Calculated properties

DFT-PBEsol run on L11 NiCu [R-3m], +1% biaxial strain in the (0001) plane (remark: doubtful) finished: D(E) averaged from about 0.2 eV below to about 0.2 eV above E_F = 0.867 states/eV per atom, near-E_F spin polarization = -15.74 %
rSCAN run on TiTaC2 [R-3m], +2% uniaxial strain along [0001] finished: D(E) averaged from about 0.2 eV below to about 0.2 eV above E_F = 0.285 states/eV per atom, mean carrier speed at the Fermi energy = 7.178 10⁵ m/s
DFT-PBEsol run on Heusler LiPd2Ge [Fm-3m] finished: D(E) averaged from about 0.2 eV below to about 0.2 eV above E_F = 0.444 states/eV per atom, mean carrier speed at the Fermi energy = 7.198 10⁵ m/s
DFT-PBEsol run on Pd3Ru2NiSi3 [Pm] finished: D(E) averaged from about 0.2 eV below to about 0.2 eV above E_F = 0.589 states/eV per atom
DFT-PBE run on ZrGa2-type TiAl2, uniaxial strain ε = +2.25% along [001] finished: D(E) averaged from about 0.2 eV below to about 0.2 eV above E_F = 0.437 states/eV per atom, strain-induced change in total energy = 3.754 meV per atom, uniaxial stress (tension positive) = 3.366 GPa
DFT-PBE run on zirconium tantalum carbide (Zr4TaC5) [#139] finished: D(E) averaged from about 0.2 eV below to about 0.2 eV above E_F = 0.199 states/eV per atom
PW91 run on TaRu [P4/mmm] finished: D(E) averaged from about 0.2 eV below to about 0.2 eV above E_F = 1.023 states/eV per atom, mean carrier speed at the Fermi energy = 4.790 10⁵ m/s
DFT-r2SCAN run on VWGe2Si2 [#123], +2% isotropic strain within the (001) plane finished: D(E) averaged from about 0.2 eV below to about 0.2 eV above E_F = 0.334 states/eV per atom, strain-induced change in total energy = 13.13 meV per atom, ⟨σ_∥⟩ (tension positive) = 7.567 GPa
DFT-PBEsol run on intermetallic MnFeCo2Ni4 [#25], uniaxial strain ε = -1% along [100] finished: D(E) averaged from about 0.2 eV below to about 0.2 eV above E_F = 1.007 states/eV per atom, near-E_F spin polarization = -28.56 %, maximum local spin moment = 3.079 μB
DFT-PBEsol run on ordered Ta0.5Nb0.5Cr2 [#216], ε_biax = +2% in the (001) plane, all other strains zero finished: D(E) averaged from about 0.2 eV below to about 0.2 eV above E_F = 1.048 states/eV per atom, ⟨σ_∥⟩ (tension positive) = 10.07 GPa
r2SCAN+rVV10 run on La2IrAuSi2 [Imm2] finished: D(E) averaged from about 0.2 eV below to about 0.2 eV above E_F = 0.604 states/eV per atom
BLYP run on NbFeCo3Cu3 [P-4m2] finished: D(E) averaged from about 0.2 eV below to about 0.2 eV above E_F = 0.593 states/eV per atom, near-E_F spin polarization = -63.41 %, maximum local spin moment = 2.885 μB
LDA (VWN) run on ordered Cd0.5Hg0.5Se [#123] finished: D(E) averaged from about 0.2 eV below to about 0.2 eV above E_F = 0.369 states/eV per atom, mean carrier speed at the Fermi energy = 5.896 10⁵ m/s
PBE+rVV10L run on MnTiAsBi [P3m1] finished: D(E) averaged from about 0.2 eV below to about 0.2 eV above E_F = 0.742 states/eV per atom, mean carrier speed at the Fermi energy = 3.162 10⁵ m/s, near-E_F spin polarization = 7.12 %, maximum local spin moment = 3.288 μB
DFT (LDA) run on A15 tungsten finished: D(E) averaged from about 0.2 eV below to about 0.2 eV above E_F = 0.277 states/eV per atom
DFT-PBEsol run on intermetallic Cd2Pb [#194], P = 6 GPa finished: D(E) averaged from about 0.2 eV below to about 0.2 eV above E_F = 0.400 states/eV per atom
DFT (LDA) run on intermetallic ZrNb [#166] finished: D(E) averaged from about 0.2 eV below to about 0.2 eV above E_F = 1.537 states/eV per atom, mean carrier speed at the Fermi energy = 4.696 10⁵ m/s
DFT-PBE run on vanadium molybdenum nitride (VMoN2) [#187] finished: D(E) averaged from about 0.2 eV below to about 0.2 eV above E_F = 0.393 states/eV per atom, mean carrier speed at the Fermi energy = 3.761 10⁵ m/s
DFT-r2SCAN run on Nb2WMo2 [R-3m], -1% biaxial strain in the (0001) plane finished: D(E) averaged from about 0.2 eV below to about 0.2 eV above E_F = 0.499 states/eV per atom, ⟨σ_∥⟩ (tension positive) = -2.896 GPa
DFT-PBE run on intermetallic LaAgNi [#187] finished: D(E) averaged from about 0.2 eV below to about 0.2 eV above E_F = 0.698 states/eV per atom, mean carrier speed at the Fermi energy = 3.513 10⁵ m/s
DFT (LDA) run on strontium zirconium niobium oxide (Sr2ZrNbO6) [#87], +2.4% isotropic strain within the (100) plane finished: D(E) averaged from about 0.2 eV below to about 0.2 eV above E_F = 0.233 states/eV per atom, strain-induced change in total energy = 15.20 meV per atom, ⟨σ_∥⟩ (tension positive) = 7.487 GPa
LAK run on CoPdPt2Ge2Si2 [#107], +1% isotropic strain within the (001) plane finished: D(E) averaged from about 0.2 eV below to about 0.2 eV above E_F = 0.190 states/eV per atom
DFT-PBE run on beta′-AgZn finished: D(E) averaged from about 0.2 eV below to about 0.2 eV above E_F = 0.253 states/eV per atom, mean carrier speed at the Fermi energy = 13.94 10⁵ m/s, Voigt–Reuss–Hill shear modulus = 21.00 GPa, E_Hill = 58.50 GPa, stiffness matrix element C11 = 95.79 GPa, stiffness matrix element C12 = 88.76 GPa [experiment: C11 = 101.9 GPa (ultrasonic pulse-echo data of Matsuo 1980)]
LAK run on B2 cobalt aluminide [#221] finished: D(E) averaged from about 0.2 eV below to about 0.2 eV above E_F = 0.333 states/eV per atom, mean carrier speed at the Fermi energy = 3.013 10⁵ m/s
PBE+D3(BJ) run on CdAsTe3 [#12], -2% isotropic strain within the (001) plane (remark: doubtful) finished: D(E) averaged from about 0.2 eV below to about 0.2 eV above E_F = 0.237 states/eV per atom
WC run on face-centered cubic platinum finished: D(E) averaged from about 0.2 eV below to about 0.2 eV above E_F = 1.896 states/eV per atom, mean carrier speed at the Fermi energy = 4.112 10⁵ m/s
DFT-PBEsol run on intermetallic Sr2Hg4CdIn [#166], uniaxial strain ε = +1.6% along [1-100] finished: D(E) averaged from about 0.2 eV below to about 0.2 eV above E_F = 0.439 states/eV per atom, strain-induced change in total energy = 0.644 meV per atom, uniaxial stress (tension positive) = 0.516 GPa
PBE+D3 run on Ga3AsSb2 [#156], +3% isotropic strain within the (0001) plane finished: D(E) averaged from about 0.2 eV below to about 0.2 eV above E_F = 0.058 states/eV per atom, strain-induced change in total energy = 16.14 meV per atom, ⟨σ_∥⟩ (tension positive) = 3.138 GPa
DFT-PBE run on hafnium molybdenum nitride (HfMoN2) [#187], uniaxial strain ε = -1% along [1-100] finished: D(E) averaged from about 0.2 eV below to about 0.2 eV above E_F = 0.274 states/eV per atom, mean carrier speed at the Fermi energy = 2.419 10⁵ m/s, strain-induced change in total energy = 1.459 meV per atom, uniaxial stress (tension positive) = -4.433 GPa
DFT-r2SCAN run on ordered Zr0.5Ti0.5Si [#47], P = 8 GPa finished: D(E) averaged from about 0.2 eV below to about 0.2 eV above E_F = 0.434 states/eV per atom, mean carrier speed at the Fermi energy = 5.585 10⁵ m/s
DFT-PBEsol run on barium titanium molybdenum oxide (Ba2TiMoO6) [#139], constrained to the Sr2TiMoO6 lattice finished: D(E) averaged from about 0.2 eV below to about 0.2 eV above E_F = 0.299 states/eV per atom
DFT-PBEsol run on rocksalt technetium mononitride finished: D(E) averaged from about 0.2 eV below to about 0.2 eV above E_F = 1.045 states/eV per atom, mean carrier speed at the Fermi energy = 4.131 10⁵ m/s